First-principles data

Task: estimate the r2SCAN+rVV10 result for Sc5Co2In4 [Pbam].
Answer: ρ 6.21 g/cm^3, energy relative to the most stable decomposition products 2 meV atom⁻¹, cohesive energy Ec 4.28 eV/atom and Fermi-level density of states 0.48 per eV per atom

Q: What does r2SCAN+rVV10 give for Cd3BeS4 [I-42m, #121]?
A: The incompressibility is 71 GPa.

Task: estimate the DFT (r2SCAN) result for Sc2ZnGa5 [Pbam, #55].
Answer: incompressibility 89 GPa

Task: estimate the DFT (r2SCAN) result for Rb2Cu2ThSe4 [C2/m].
Answer: magnetic moment per atom 0.00 Bohr magnetons per atom

Task: estimate the DFT (r2SCAN) result for the (1-11) facet of Sr8Ta15NbO48 [P1, #1].
Answer: surface energy σ 1.27 J m-2

Q: What does hybrid DFT (HSE06) give for ZnInGaO4 [P21/m]?
A: The computed minimum direct band gap is 3.22 eV and the computed Eg^SOC is 2.83 eV.
When ZnInGaO4 (R-3m) is measured, the band gap is 3.27 eV (powder, optical gap).

Task: estimate the RPA, on RPBE's structures result for the (001) facet of Dy2GaSi [Amm2, #38] (sites: 2).
Answer: RPA adsorption energy of CO -0.98 eV

Q: What does DFT (r2SCAN) give for lithium zirconium nitride (Li2ZrN2) [P-3m1, #164]?
A: The ρ is 4.37 g/cm^3, the energy relative to the most stable decomposition products is -113 meV atom⁻¹ and the cohesive energy Ec is 4.99 eV/atom.

Q: What does DFT (r2SCAN) give for the (110) facet of chalcopyrite zinc tin arsenide (remark: on (110), next to As and Sn)?
A: The r²SCAN barrier height Eb for dissociative chemisorption of gaseous H2 is 0.733 eV, the E_ads(dissociated H2, adjacent fragments, r2SCAN) is -0.60 eV and the H2 dissociation TS energy (r2SCAN) is 0.73 eV.

Task: estimate the r2SCAN+rVV10 result for Ag2CdSiS4 [Pmn2_1, #31].
Answer: minimum anti-site pair energy 0.22 eV

Task: estimate the G0W0 with spin-orbit coupling result for AgMg2InS4 [Cm].
Answer: computed energy gap 2.00 eV

Task: estimate the derived from HSE06, and from the study of doping limits (r2SCAN+rVV10, against HSE06's band edges) result for GeSeS [P2_1/c, #14].
Answer: energy difference between the n-type and p-type doping limits 2.81 eV

Q: What does the study of a defect (r2SCAN+rVV10, along one configuration coordinate) give for C incorporated on the Te sublattice in ScSb3Te6 [R-3m, #166]?
A: The FWHM of the defect emission band at 300 K is 0.20 eV and the defect electron-phonon coupling strength (Huang-Rhys S) is 6.0.

Q: What does the study of adsorption in HSE06 (starting from r2SCAN's structures) give for the (001) facet of ScInS3 [I4_1/amd, #141] (slab: large) (remark: at this coverage)?
A: The E_ads(H) from HSE06 is 0.95 eV.

Task: estimate the DFT (r2SCAN) result for the (111) facet of Ag3Ge5P6 [I-43m, #217] (remark: may be polar).
Answer: surface energy σ 0.91 J m-2

Task: estimate the r2SCAN+rVV10, against HSE06's band edges result for a F interstitial defect in tetraarsenic pentasulfide (As4S5) [P2_1/m, #11].
Answer: EC − ED 1.56 eV, acceptor level above the VBM 0.96 eV and energy separation between the deepest defect level and the nearest band edge 0.96 eV